L12 TiPd3 in Pm-3m was studied in MS-PBEl (remark: doubtful: the average over energy may be far from the value at the Fermi level itself, and can even change the other way), where its near-Fermi-level density of states (DOS, window half-width ≈ 0.4 eV) equals 0.687 states/eV per atom.

Within PET-MAD-S 1.6 (machine-learned potential), Ru2Mo4NbTi in R-3m, rhombohedral (remark: without LO-TO splitting) is found to have a highest Γ-point phonon frequency of 291 cm-1.

A neutral Sb self-interstitial (Sb_i) in AlIn6Sb7 in R3, rhombohedral (supercell of 42 atoms) was studied in SOGGA, where its computed energy separation between the highest filled and lowest empty states equals 0.000 eV.

Within M05, wolframite-type magnesium molybdate is found to have a computed width of the largest electronic gap close to EF of 5.072 eV and a computed energy separation between the highest filled and lowest empty states of 5.072 eV. In experiments on MgMoO4 (C2/m), the band gap is 4.97 eV (single crystal, optical absorption edge).

Within r²SCAN, the (001) surface of Zr6N2O in Pnnm (14.6 Å film) is found to have a vacuum work function of 2.97 eV.

Within MACE-MPA-0 (machine-learned potential), Bi4S3O3 in Cc, monoclinic is found to have a highest Γ-point phonon frequency of the simulation cell of 509.7 cm-1.

Within MACE-MPA-0 (machine-learned potential), a neutral Na-site vacancy (V_Na) (site 2 of 2) in AcNa2RbI6 in R3, rhombohedral (vs. pure elements, 30 atoms/cell) is found to have an energy of formation of 2.19 eV.

Within r2SCAN+D3(BJ), Bi2BaF12 in P-1, triclinic is found to have a computed width of the largest electronic gap close to EF of 5.439 eV and a computed energy separation between the highest filled and lowest empty states of 3.481 eV.

BaCaGe in Pnma was studied in PET-OMAD-S (machine-learned potential), where its volume equals 32.0 Å³ per atom.

Within rev-vdW-DF2, Ga3RhSr in I4mm, tetragonal is found to have a near-Fermi-level density of states (DOS, window half-width ≈ 0.2 eV) of 0.534 states/eV per atom.

Ga5MnSc6(001) in Immm, orthorhombic (13.9 Å thick film) was studied in HISS, where its computed band gap equals 0.00 eV.

A sheet of SnMoS3Se in C2/m (2 layers) was studied in r2SCAN+rVV10, where its mean nearest-neighbour (NN) spacing equals 2.471 Å, its height difference Δz between the highest and lowest atoms equals 9.249 Å and its mean layer spacing equals 5.958 Å.

Pt4Rh4W in I4/mmm, tetragonal was studied in MACE-MPA-0 (machine-learned potential), where its softest optical mode frequency at q = 0 (negative if unstable) equals 91.78 cm-1.

Within DFT-LDA, lead metastannate(100) in C2/m, monoclinic (12.5 Å thick film) (remark: doubtful: it includes the strain energy of another functional's geometry) is found to have an E_surf of 0.45 J/m2.

W5V4Nb(110) in P4/mmm, tetragonal (4.4 Å thick film) was studied in HSE (remark: doubtful: it includes the strain energy of another functional's geometry), where its E_surf equals 3.25 J/m2.

Within rev-vdW-DF2, a neutral Pd-site vacancy (V_Pd) in InPd3 in P63/mmc, hexagonal (24-atom simulation cell, Pd-rich chemical potentials) (remark: doubtful: it includes the strain energy of another functional's geometry) is found to have an energy of formation of 1.01 eV.

A K atom occupying a Sr lattice site (K_Sr) in MgSrH4 in Cmc21, orthorhombic (doped with 12.5% potassium) was studied in HSE, where its computed width of the largest electronic gap close to EF equals 3.526 eV and its computed energy separation between the highest filled and lowest empty states equals 0.000 eV.

TaHfS2Se2 in Cm, monoclinic was studied in PET-MAD-S 1.6 (machine-learned potential) (remark: doubtful: it includes the strain energy of another functional's geometry), where its formation energy from the elements equals -1.35 eV per atom.

Within r2SCAN+SOC, Cu2LaSrAs2(11-20) in P-3m1, trigonal (8.3 Å thick film) (remark: doubtful: the average over energy may be far from the value at the Fermi level itself, and can even change the other way) is found to have a near-Fermi-level density of states (DOS, window half-width ≈ 0.2 eV) of 0.307 states/eV per atom.

Within r²SCAN, Ge substituting for Al in InAlSb2 in R3m (1 in 7) is found to have a lattice parameter along the a axis of 4.521 Å, a cell parameter along the c axis of 22.05 Å, a mean distance between the dopant and its 4 nearest neighbours of 2.778 Å and a per-atom volume change ΔV/V0 of 0.821 %.

Within HSEsol+SOC, barium hexafluorosilicate(11-20) in R-3m, rhombohedral (7.2 Å thick film) is found to have an electron affinity χ of 1.22 eV.

Within optB86b-vdW, Tl2CaO4 in Cmcm, orthorhombic is found to have a computed energy separation between the highest filled and lowest empty states of 0.088 eV.

Within r²SCAN, NiScGe(010) in Pnma, orthorhombic (8.1 Å thick film) is found to have a mean nearest-neighbour (NN) spacing of 2.469 Å, a z_max − z_min of the slab's atomic positions of 6.607 Å and a min. internuclear distance of 2.349 Å.

Within vdW-DF-C09, In2Sb2SeS in Pm (remark: doubtful: it includes the strain energy of another functional's geometry) is found to have an energy relative to the composition-weighted average of InSbSe and InSbS in their Pm forms of -1.653 meV atom⁻¹.